Simulation summary

| crystal | system | measured | theory | V/N [Å3/atom] |
|---|---|---|---|---|
| fcc Ti | -0.8% uniaxial strain along [110] | unstrained Ti (P63/mmc): volume = 17.66 Å³/atom (diffraction) | GGA-PBE | 17.2 |